Computed values

In the lab, unstrained BaAu (Pnma) shows a volume of 32.83 Å³/atom (diffraction).
Q: What does r²SCAN give for BaAu (space group Pnma) (under uniaxial strain of +1.5% in the [010] direction)?
A: The volume is 33.4 Å3/atom.

Q: What does rev-vdW-DF2 give for TaMo3Se7Te (space group P3m1)?
A: The volume is 21.4 Å3/atom.

Task: estimate the PBEsol result for La8Sb3As2S3 (space group C2/m).
Answer: volume 29.1 Å3/atom

Task: estimate the r2SCAN+D3(BJ) result for C3H3BrN2Se3 (space group P21/m).
Answer: volume 17.5 Å3/atom

Q: What does PET-OMAD-S (machine-learned potential) give for Cu2HfS2Se (space group C2/m)?
A: The volume is 19.2 Å3/atom.

Q: What does PBEsol give for Pt2Ge (space group P63/mmc)?
A: The volume is 15.3 Å3/atom.

Q: What does PBEsol give for CaMg2As2O8 (space group R-3)?
A: The volume is 11.6 Å3/atom.

When unstrained HgCl2 (Pnma) is measured, the volume is 27.37 Å³/atom (diffraction).
Task: estimate the rev-vdW-DF2 result for HgCl2 (mercury(II) chloride) (space group Pnma) (ε_biax = +4.5% in the (100) plane) (remark: doubtful: two programs disagree under rev-vdW-DF2).
Answer: volume 29.2 Å3/atom